{"compound": "TlBr2", "space_group": "Pnna", "method": "HSE06+D3", "magnetization M [μ_B/atom]": 0.00}
{"compound": "2H-barium nickelate", "space_group": "P63/mmc, No. 194", "method": "r2SCAN", "volume [Å^3/atom]": 13.2, "expt.": "volume 13.20 Å³/atom (diffraction)"}